Computed values

α-Si3N4 (space group P31c), neutral N vacancy (site 4 of 4), 28-atom cell, N-rich by GGA-PBE -> formation energy E_f 5.72 eV
Nb2OC (space group Imm2), neutral Nb vacancy (next to 4 C and 2 O), 36-atom cell by LDA -> calculated energy separation between the highest filled and lowest empty states 0.000 eV
orthorhombic Na₄SeSO₈ (space group F222, no. 22), neutral Naᵢ, 28 atoms per supercell by MS2 -> calculated largest Eg near the Fermi energy 1.796 eV, calculated energy separation between the highest filled and lowest empty states 1.301 eV
orthorhombic HfB₂ (space group Cmmm, no. 65) by GGA-PBE -> a-axis length 3.147 Å, b-axis lattice constant 5.452 Å, c-axis lattice parameter 3.495 Å, volumetric mass density 11.09 g cm⁻³, average nearest-neighbour interatomic distance 2.051 Å, Hf–neighbour distance averaged over the 12 closest atoms 2.521 Å; vs lab value: HfB2 (hexagonal, P6/mmm): density = 10.96 g/cm³
trigonal Cd₂HgZnS₄ (space group P3m1, no. 156), neutral Hg_Cd (site 2 of 2), supercell size: 32 atoms, reference: pure elements by SevenNet-l3i5 (machine-learned potential) -> formation energy E_f 1.04 eV
Na2PdAs2 (space group Cmcm) by PET-MAD-S 1.6+D3(BJ) (machine-learned potential) -> bulk modulus B 31 GPa
tetragonal TiZrN₂ (space group P4/mmm, no. 123) by GGA-PBEsol -> DOS within ~0.4 eV of EF 0.402 states/eV per atom
(112̄0) hexagonal TaNb₂N₃ surface (space group P6̄m2, no. 187), 4.4 Å thick layer by r²SCAN -> surface energy 3.31 J/m²
FeAl (space group Pm-3m), (110) surface, 6.2 Å film by GGA-PBEsol -> magnetic moment per atom 0.78 μB/atom
(001) Ag surface, 12.2 Å thick layer by GGA-PBEsol -> DOS within ~0.2 eV of EF 0.257 states/eV per atom
orthorhombic TaB₂ (space group Cmmm, no. 65) by revPBE -> DOS within ~0.4 eV of EF 0.334 states/eV per atom
(111) cubic Be₃Mn surface (space group Pm3̄m, no. 221), 11.2 Å thick layer by GGA-PBEsol -> magnetic moment per atom 0.09 μB/atom
antiperovskite Y₃InC by PBE0 (remark: doubtful: the k-mesh, or the interpolation on it, may be too coarse) -> calculated largest Eg near the Fermi energy 0.540 eV, calculated energy separation between the highest filled and lowest empty states 0.540 eV
CeAl₃, (111)-oriented slab, about 10 Å thick, with lanthanum in place of the outermost cerium by r²SCAN -> work function Φ 3.15 eV
monoclinic PtPdGe₂ (space group P2₁, no. 4), neutral Pt_Ge (7-fold site), supercell size: 32 atoms, reference: pure elements by optB88-vdW (remark: doubtful: it includes the strain energy of another functional's geometry) -> formation energy E_f 0.12 eV
monoclinic Ag₃Cu₃AlSn (space group Pm, no. 6), neutral V_Al, 32 atoms per supercell by GGA-PBE -> DOS within ~0.4 eV of EF 0.307 states/eV per atom
tetragonal TiSiO₄ (space group I4₁md, no. 109) by GGA-PBE -> calculated Eg 1.64 eV
wurtzite CdS (space group P63mc), (10-10) surface, 10.7 Å film by HSE -> ionization energy 6.55 eV; vs lab value: CdS (P63mc): ionisation energy = 7.26 eV (photoemission)
B2AlN3 (space group I-4m2) by SCAN -> calculated Eg 3.75 eV
(112̄0) trigonal Cd₂PCl surface (space group P3m1, no. 156), 4.3 Å thick layer by HSE -> CBM depth below vacuum 3.32 eV
rhombohedral Mg₄SnSi₃N₈ (space group R3m, no. 160) by GGA-PBE -> Debye characteristic temperature from elastic data 636.4 K
trigonal Li₃Al₂GaO₆ (space group P31m, no. 157) by GGA-PBE -> E_f -2.29 eV/atom
GeSi3 (space group R3m), (11-20) surface, 11.6 Å film, hydrogen-capped by GGA-PBEsol -> ionization energy 4.53 eV
tetragonal Mo₂CuNiAl₈ (space group P4/mmm, no. 123), neutral Ni_Mo (next to 8 Al and 2 Cu), supercell size: 24 atoms, reference: pure elements by PET-OMat-S (machine-learned potential) -> formation energy E_f 0.46 eV